[DFT-PBEsol] BiScAl2O6 (I-42m): average electron effective mass = 0.31 m0
[PET-OMat-S (machine-learned potential)] SrMg2CdH8 (P-3m1): formation energy = 0.04 eV/atom
[DFT-r2SCAN] Sr4VTaO8 (Cmmm): largest single-site spin moment (m_max) = 1.740 Bohr magnetons
[r2SCAN+D3(BJ)] Bi8Te9 (R-3m): volume per atom = 35.0 Å^3/atom [experimental value: volume = 34.02 Å³/atom (diffraction)]
[DFT-r2SCAN] InP: calculated energy gap = 1.04 eV [experimental value: band gap = 1.34 eV (zincblende, 298 K, direct)]
[DFT-PBEsol] Al3P2As (Imm2) (remark: doubtful): average electron effective mass = 0.31 m0
[MACE-MPA-0 (machine-learned potential)] PbMg3S4 (R3m): formation energy = -1.13 eV/atom
[DFT-PBEsol] BaLaBiCl8 (C2), +2% uniaxial strain along [010], other dimensions held: hole effective mass mh* harmonically averaged over directions = 1.671 m0, E_strain = 2.301 meV atom⁻¹, σ_uniaxial (tensile > 0) = 1.556 GPa